First-principles data

cesium potassium palladium silicide (CsKPdSi2) [P-6m2] | r²SCAN | atomic volume 41 Å³ per atom
Y6FeBi2 [P-62m] | vdW-DF2 | atomic volume 30 Å³ per atom
Ti3AsO2 [P-3m1] | r2SCAN+rVV10 | atomic volume 12 Å³ per atom
ruthenium cobalt silicide (Ru2Co3Si10) [R-3m] | MACE-MPA-0 (machine-learned potential) | atomic volume 14 Å³ per atom
Co-Cu-Ni compound Co2Cu3Ni3 [Pm] | PBEsol | atomic volume 11 Å³ per atom
stannite-type CuMn2InSe4 [I-42m], +0.5% uniaxial strain along [110] | r2SCAN+rVV10 | atomic volume 24 Å³ per atom
niobium molybdenum tungsten selenide (Nb2MoWSe8) [Pm] | GFN1-xTB (tight binding) (remark: doubtful: it relaxed to a cell whose proportions differ from the given one's by over 8%) | atomic volume 18 Å³ per atom
GaNbO4 [P2/c] | MACE-MPA-0 (machine-learned potential) | atomic volume 11 Å³ per atom [lab value: GaNbO4 (C2): volume = 12.59 Å³/atom (diffraction)]
manganese cobalt gallium silicide (Mn4Co2GaSi) [P-4m2] | PET-OMat-S (machine-learned potential) | atomic volume 12 Å³ per atom
Cs2HI [P4/mbm], -0.5% biaxial strain in the (001) plane | PBEsol | atomic volume 40 Å³ per atom
C4F12O5Sb2 [C2/c], at 2 GPa | vdW-DF3-opt1 | atomic volume 12 Å³ per atom [lab value: C4F12O5Sb2 (C2/c) at ambient pressure: volume = 14.76 Å³/atom (diffraction)]
Sn3Zr2SSe9 [P3m1] | r2SCAN+rVV10 | atomic volume 26 Å³ per atom
Cs2K2CdAsP [R-3m], R-3m order with 100% unlike pairs | r²SCAN | atomic volume 42 Å³ per atom
C14H14B2N2O12Pt [P-1] | rVV10 | atomic volume 10 Å³ per atom [lab value: volume = 10.03 Å³/atom (173 K, diffraction)]
Pd-Cu-Ga compound Pd3Cu3Ga2 [Pmmm] | LDA | atomic volume 13 Å³ per atom
ordered In0.6Al0.4P [R3m] | r²SCAN | atomic volume 24 Å³ per atom